Simulation summary

crystal; symmetry; system; observed; theory; atomic volume [Å^3/atom]
TiO2; No. 152; +0.75% [0001] uniaxial strain; unstrained TiO2 (P42/mnm): volume 10.41 Å³/atom (diffraction); PBE; 20
Fe22InC6; Fm-3m; -; -; PBE; 10
PbSnAs2; No. 160; -; -; PBE+D3(BJ); 34
ordered FeSe0.5Te0.5; No. 99; -; -; rev-vdW-DF2; 19
NbRu3O8; No. 65; -; -; PET-OMat-S (machine-learned potential); 11
InS; F-43m; -; InS (Pnnm): volume 23.29 Å³/atom (diffraction); PBEsol; 31
SnGe3SSe3; Pm; +1.2% uniaxial strain along [010]; -; rev-vdW-DF2; 24
cubic K3Bi; -; -1% [110] uniaxial strain; unstrained K3Bi (P63/mmc): volume 45.17 Å³/atom (diffraction); SevenNet-l3i5+D3(BJ) (machine-learned potential); 39
K3Ca2SbO6; No. 70; -2.4% [010] uniaxial strain; -; MACE-MPA-0+D3(BJ) (machine-learned potential); 15
AsSI; No. 62; -2% (001) biaxial strain; -; rev-vdW-DF2; 26
W3Mo; Pm-3n; -; -; MACE-MPA-0 (machine-learned potential); 16
ordered Ca0.25Sr0.75O2; No. 148; -; -; SevenNet-l3i5 (machine-learned potential); 15